GaInN2 [P-3m1] / HSE06+D3 / calculated VBM–CBM gap: 1.64 eV [measured: In0.5Ga0.5N (alloy, wurtzite, P63mc): band gap = 1.75 eV (film, 295 K, optical absorption)]